Calculated properties

BaPbSn2O6 (Amm2), on the lattice of SrPbSn2O6 by PBE (remark: doubtful) → theoretical band gap 1.06 eV
cubic europium(II) telluride (No. 225) by PBEsol → mean Fermi velocity 1.567 10⁵ m/s, shear modulus (Hill average) 26.72 GPa, Young's modulus (Hill average) 65.58 GPa, elastic constant C11 112.6 GPa, elastic constant C12 3.81 GPa, elastic constant C44 15.88 GPa [measured: C11 = 93.6 GPa (single crystal, 77.6 K, ultrasonic velocities), C12 = 6.7 GPa (77.6 K), C44 = 16.3 GPa (77.6 K)]
rhombohedral ordered Hg0.5Zn0.5Te (No. 160), +1.2% biaxial strain in the (0001) plane by Stillinger-Weber (force field) → lowest optical phonon at the zone centre (negative if imaginary) 44.52 cm⁻¹
monoclinic O20RuTiV4W2 (No. 6), +1.2% uniaxial strain along [001] by PBE → volume 16.0 Å³ per atom
hexagonal Co3Ir (No. 187), -1% biaxial strain in the (0001) plane by LDA → density of states within about 0.2 eV of the Fermi level 1.313 states/eV per atom, mean Fermi velocity 2.622 10⁵ m/s, spin polarisation near the Fermi level 5.98 %, largest spin moment on one atom 1.593 μB
ZrWMo2N4 (P2/m) by PBEsol → volume 10.3 Å³ per atom
hcp iridium by RPBE (remark: without LO-TO splitting) → top optical phonon 189 cm⁻¹
monoclinic As4AuCo (No. 12) by rev-vdW-DF2 → mean distance from the As site to its 8 nearest neighbours 2.785 Å
Ta2WC3 (C2/m) by SevenNet-l3i5 (machine-learned potential) → energy of formation -0.37 eV per atom
Ta5NbC3 (Cm), -2% biaxial strain in the (100) plane by r2SCAN → longest distance from C to its first shell of neighbours 2.211 Å, strain normal to the (100) plane 1.439 %
monoclinic MnNbPb2Si2 (No. 12) by PBE → density of states within about 0.2 eV of the Fermi level 0.590 states/eV per atom, spin polarisation near the Fermi level -24.79 %, largest spin moment on one atom 3.619 μB
cubic LiMn2S4 (No. 227) by PBE (remark: doubtful) → density of states within about 0.4 eV of the Fermi level 0.477 states/eV per atom, spin polarisation near the Fermi level -74.57 %
wurtzite AlSb (P63mc) by SevenNet-0 (machine-learned potential) → energy of formation -0.19 eV per atom [measured: AlSb (zincblende, F-43m): formation enthalpy = -50.4 kJ/mol, or -0.261 eV/atom (298.15 K)]
fluorite-type lead(II) fluoride, +3% biaxial strain in the (111) plane by HSE06@PBE → theoretical smallest direct gap 5.853 eV [measured: unstrained PbF2 (CaF2 type, Fm-3m): band gap = 5.0 eV (approximate)]
trigonal C2GePb3 (No. 156) by PBEsol → density of states within about 0.2 eV of the Fermi level 0.242 states/eV per atom
K2NiF4-type CoLa2O4, +1% uniaxial strain along [100] by PET-OMat-S (machine-learned potential) → volume 13.8 Å³ per atom [measured: unstrained CoLa2O4 (Cmce): volume = 13.50 Å³/atom (diffraction)]